{"formula": "monoclinic Cs2Na3LiSbAs", "sg": "Pm, no. 6", "xc": "r2SCAN+D3(BJ)", "average volume per atom [Å³ per atom]": 33.6}
{"formula": "trigonal CdHgZnSe3", "sg": "P3m1, no. 156", "xc": "PET-MAD-S 1.6 (machine-learned potential)", "average volume per atom [Å³ per atom]": 27.0}
{"formula": "monoclinic Ge2TeSe4S2", "sg": "C2, no. 5", "xc": "rVV10", "average volume per atom [Å³ per atom]": 24.6}
{"formula": "ScTe", "sg": "P4/nmm", "xc": "r2SCAN meta-GGA", "average volume per atom [Å³ per atom]": 25.7, "experimental value": "ScTe (P63/mmc): volume = 24.71 Å³/atom (293 K, diffraction)"}